sodium gallate (NaGaO2) (R-3m) | DFT-LDA | V/N 11.8 Å³ per atom [expt.: NaGaO2 (Pna21): volume 13.12 Å³/atom (diffraction)]
AlGa4P5 (I-4m2), under 6 GPa pressure | CHGNet 0.3.0 (machine-learned potential) | V/N 19.6 Å³ per atom